When rhombohedral Na$_{2}$HfWO$_{6}$ in #148 is calculated with HSE06, the volume is 12.0 Å³/atom. We ran r2SCAN+rVV10 on monoclinic Ti$_{2}$O$_{3}$F$_{2}$·4H$_{2}$O in #12 and found that its volume is 8.4 Å³/atom. We ran r²SCAN on Ca4Ti3O10 in Pbca and found that its volume is 11.7 Å³/atom. We ran r²SCAN on hexagonal Pt$_{2}$ZrAl in #194 and found that its volume is 17.2 Å³/atom. When trigonal Sr$_{6}$NiGe in #156 is calculated with r²SCAN, the volume is 43.8 Å³/atom. When TlF in P4/nmm is calculated with r2SCAN+rVV10, the volume is 20.4 Å³/atom. As measured, TlF (P4/nmm) has a volume of 21.91 Å³/atom (diffraction). When Cs4MnZr2Cl12 in P3m1 is calculated with r2SCAN+rVV10, the volume is 29.3 Å³/atom. We ran r²SCAN on trigonal Li$_{2}$Tm$_{3}$PS$_{4}$ in #156 and found that its volume is 20.9 Å³/atom. We ran PBEsol on monoclinic Li$_{2}$SnSiS$_{4}$ in #8 and found that its volume is 19.8 Å³/atom. We ran r²SCAN on trigonal K$_{3}$PtH$_{6}$ in #164 and found that its volume is 21.0 Å³/atom. When tetragonal Cd$_{3}$ZnAl$_{8}$Te$_{16}$ in #81 is calculated with r2SCAN+rVV10, the volume is 31.8 Å³/atom. We ran r²SCAN on tetragonal ThB$_{2}$C$_{2}$ in #127 and found that its volume is 11.1 Å³/atom. When orthorhombic NaLi$_{2}$BO$_{3}$ in #44 is calculated with r²SCAN, the volume is 9.3 Å³/atom. In the lab, NaLi2BO3 (P21/c) shows a volume of 9.78 Å³/atom (diffraction). When BaAu in Pnma is calculated with r²SCAN, the volume is 33.5 Å³/atom. When it is measured, the volume is 32.83 Å³/atom (diffraction). We ran r2SCAN+rVV10 on monoclinic Cu$_{2}$SiTe$_{2}$S in #9 and found that its volume is 22.4 Å³/atom. We ran r2SCAN+rVV10 on hexagonal YNi$_{2}$Zn$_{3}$ in #191 and found that its volume is 14.9 Å³/atom. When monoclinic Li$_{2}$NbOCl$_{4}$ in #12 is calculated with r2SCAN+rVV10, the volume is 18.9 Å³/atom. We ran r2SCAN+rVV10 on monoclinic K$_{11}$Na$_{10}$Cl$_{21}$ in #12 and found that its volume is 26.4 Å³/atom. When monoclinic NbOI$_{2}$ in #5 is calculated with optB86b-vdW, the volume is 27.0 Å³/atom. We ran r²SCAN on cubic LuGaTe$_{2}$ in #227 and found that its volume is 30.2 Å³/atom. We ran r2SCAN+rVV10 on monoclinic Lu$_{2}$MgSe$_{4}$ in #10 and found that its volume is 24.5 Å³/atom. We ran r2SCAN+rVV10 on tetragonal Na$_{2}$CdSiSe$_{4}$ in #82 and found that its volume is 27.0 Å³/atom. We ran r2SCAN+rVV10 on triclinic Tl$_{4}$ZrS$_{4}$ in #2 and found that its volume is 26.3 Å³/atom. In experiments on Tl4ZrS4 (P-1), the volume is 26.31 Å³/atom (296 K, diffraction). We ran r2SCAN+rVV10 on monoclinic TlCrSnS$_{4}$ in #6 and found that its volume is 24.2 Å³/atom.